When ZrIr₂Si (zirconium iridium silicide) (Cmcm) is calculated with GGA-PBEsol, the volume is 15 Å³/atom.

We ran MACE-MPA-0 (machine-learned potential) on AuNaCaGeS₄ (C2) (under biaxial strain of -3% in the (010) plane) and found that its volume is 23 Å³/atom.

We ran BEEF-vdW on SrCd₂YTe₄ (strontium cadmium yttrium telluride) (P2/m) and found that its volume is 34 Å³/atom.

We ran PET-OMAD-S (machine-learned potential) on W₃MoN₄ (tungsten molybdenum nitride) (Fmm2) and found that its volume is 10 Å³/atom.

We ran GGA-PBEsol on Zr₅N₄ (zirconium nitride) (R3̄m) (P = 5 GPa) and found that its volume is 13 Å³/atom.

We ran MACE-MPA-0 (machine-learned potential) on the Y-Co-Ga compound Y₂CoGa₈ (P4/mmm) and found that its volume is 18 Å³/atom.

When the Ba-Ni-Sn compound BaNiSn₂ (Cmcm) is calculated with HISS, the volume is 26 Å³/atom.

When Ba2PtNiS6 (Fm-3m) (at 3 GPa) is calculated with r²SCAN, the volume is 21 Å³/atom.

When the Ni-Bi-In compound Ni₅BiIn₉ (P31m) is calculated with PET-OMat-S (machine-learned potential), the volume is 21 Å³/atom.

When Fe2Ni (Cmcm) is calculated with MEAM (force field) (remark: doubtful: it relaxed to a cell whose proportions differ from the given one's by over 8%), the volume is 12 Å³/atom.

When Cr₂MoNb₂N₅ (chromium molybdenum niobium nitride) (P1) is calculated with PET-OMat-S (machine-learned potential), the volume is 10 Å³/atom.

When xenon (Xe) (Fm3̄m) is calculated with rVV10 (remark: doubtful: two programs disagree under rVV10), the volume is 54 Å³/atom.

When hcp elemental gallium (P6₃/mmc) is calculated with r2SCAN-L, the volume is 18 Å³/atom. Measurements on Ga (Cmcm) find a volume of 18.63 Å³/atom (220 K, diffraction).

When CdGe₂ (cadmium germanide) (R3̄m) is calculated with GGA-PBEsol (remark: doubtful), the volume is 22 Å³/atom.

When SrCu₂O₄ (strontium copper oxide) (I4₁/a) is calculated with PBEsol+D3(BJ), the volume is 12 Å³/atom.

We ran r2SCAN+D4 on CH7N7O4 (Pc) (+2.4% biaxial strain in the (001) plane) and found that its volume is 9 Å³/atom. In the lab, unstrained CH7N7O4 (Pc) shows a volume of 9.59 Å³/atom (293 K, diffraction).